{"formula": "In3P2Sb (11-20) surface", "sg": "P3m1, no. 156", "case": "6.5 Å thick layer", "xc": "DFT-PBEsol", "EA [eV]": 4.58}
{"formula": "PtPdSe2S2", "case": "freestanding sheet", "xc": "RPBE", "EA [eV]": 3.90}
{"formula": "BN", "case": "C_N defect in a sheet, 1 in every 16 substituted", "xc": "DFT-PBEsol", "EA [eV]": 5.00}
{"formula": "MoS2", "case": "Nb substituting for Mo in a sheet, 1 in 12", "xc": "DFT-HSE06", "EA [eV]": 5.94}
{"formula": "γ-InSe", "sg": "R3m, no. 160", "case": "freestanding sheet, 1L", "xc": "DFT (LDA)", "EA [eV]": 4.77, "measured": "InSe (layered, R3m): electron affinity 4.45 eV (few layers)"}
{"formula": "BiI3", "sg": "P-31m, no. 162", "case": "freestanding sheet, 2-layer stack", "xc": "PBE+D3(BJ)", "EA [eV]": 3.99}
{"formula": "AuInSb2 (11-20) surface", "sg": "R3m, no. 160", "case": "6.8 Å thick layer", "xc": "DFT-PBE", "EA [eV]": 4.03}
{"formula": "Hg3Cd2ZnS3Te3 (010) surface", "sg": "Cm, no. 8", "case": "6.5 Å thick layer", "xc": "DFT-PBEsol", "EA [eV]": 4.36}
{"formula": "Ag2BrI", "sg": "C2/m", "case": "(100) surface, 6.4 Å film", "xc": "DFT-PBE", "remark": "doubtful: the cells may differ in a second way, such as a distortion that only some of them made, so their differences needn't come from the stated change", "EA [eV]": 4.91}
{"formula": "AlGaInAs3 (11-20) surface", "sg": "P3m1, no. 156", "case": "6.2 Å thick layer", "xc": "DFT-PBE", "EA [eV]": 4.65}
{"formula": "GeSiO4 (100) surface", "sg": "Cmmm, no. 65", "case": "6.1 Å thick layer", "xc": "DFT-r2SCAN", "EA [eV]": 4.57}
{"formula": "trigonal NbLiO3 (11-20) surface", "case": "5.2 Å thick layer", "xc": "DFT-PBE", "EA [eV]": 2.76, "measured": "NbLiO3 (R3c): electron affinity 1.5 eV"}
{"formula": "wurtzite BP", "sg": "P63mc", "case": "(10-10) surface, 11.0 Å film", "xc": "DFT-r2SCAN", "EA [eV]": 4.44}
{"formula": "MgZnO2", "case": "(110) film, about 8 Å thick ({100} on the underlying cubic axes)", "xc": "DFT (LDA)", "EA [eV]": 3.54}
{"formula": "In2GaP2As", "sg": "Imm2", "case": "(010) surface, 8.3 Å film", "xc": "DFT-PBE", "EA [eV]": 4.07}
{"formula": "α-GeTe (11-20) surface", "case": "6.2 Å thick layer", "xc": "DFT-PBEsol", "EA [eV]": 4.37, "measured": "GeTe (R3m): electron affinity 4.2 eV (2e+20 carriers per cm³, from Al-Al2O3-GeTe junction, tunnelling)"}
{"formula": "layered hexagonal AlN (11-20) surface", "case": "16.5 Å thick layer", "xc": "HSE06@PBE", "EA [eV]": 2.18, "measured": "AlN (phase not stated): electron affinity 1.9 eV (clean surface, approximate)"}
{"formula": "TiSiC2 (11-20) surface", "sg": "P63mc, no. 186", "case": "8.0 Å thick layer", "xc": "DFT-PBE", "EA [eV]": 3.40}
{"formula": "rhombohedral Al4C3", "sg": "R-3m", "case": "(11-20) surface, 6.7 Å film", "xc": "DFT-PBEsol", "EA [eV]": 3.39}
{"formula": "Al5P4As (100) surface", "sg": "I-4, no. 82", "case": "13.1 Å thick layer", "xc": "PBE+D3(BJ)", "EA [eV]": 4.67}
{"formula": "B1 PbS (110) surface", "case": "14.6 Å thick layer", "xc": "DFT-HSE06", "EA [eV]": 3.99, "measured": "PbS (Fm-3m): electron affinity 4.6 eV (300 K)"}
{"formula": "CdO (001) surface", "sg": "P42/mnm, no. 136", "case": "7.2 Å thick layer", "xc": "r²SCAN+rVV10", "EA [eV]": 5.11}
{"formula": "ZnHgS2 (11-20) surface", "sg": "P3m1, no. 156", "case": "5.9 Å thick layer", "xc": "DFT-PBEsol", "EA [eV]": 4.16}
{"formula": "LiH (001) surface", "sg": "Fm-3m, no. 225", "case": "4.0 Å thick layer", "xc": "DFT-PBE", "EA [eV]": 1.82}
{"formula": "Pb4S3Se (11-20) surface", "sg": "R-3m, no. 166", "case": "8.4 Å thick layer", "xc": "HSE03", "EA [eV]": 3.26}
{"formula": "alpha-As2Se3", "case": "freestanding sheet, 2-layer stack", "xc": "PBE0@PBE", "EA [eV]": 3.22}
{"formula": "Ga3As2Sb (100) surface", "sg": "I-4m2, no. 119", "case": "8.2 Å thick layer", "xc": "r²SCAN+D3(BJ)", "EA [eV]": 3.94}
{"formula": "tetragonal GeS2", "sg": "I-42d", "case": "(110) surface, 5.9 Å film", "xc": "HSE06@PBE", "EA [eV]": 4.28}
{"formula": "CsO (010) surface", "sg": "Immm, no. 71", "case": "12.7 Å thick layer", "xc": "DFT-PBEsol", "EA [eV]": 1.11}
{"formula": "hexagonal CdCsBr3 (10-10) surface", "case": "6.6 Å thick layer", "xc": "DFT-PBEsol", "EA [eV]": 2.52}
{"formula": "InSc2N3 (110) surface", "sg": "I4/mmm, no. 139", "case": "6.7 Å thick layer", "xc": "DFT-r2SCAN", "EA [eV]": 2.38}
{"formula": "AlInN2 (11-20) surface", "sg": "P3m1, no. 156", "case": "9.8 Å thick layer", "xc": "PBEsol+D3", "EA [eV]": 4.20}